Computed values

SnCdTl2Se4 (I-42m) | DFT (PBEsol) | unit-cell parameter a: 7.974 Å; vs measured: a = 8.049, c = 6.857 Å (polycrystal, powder X-ray diffraction)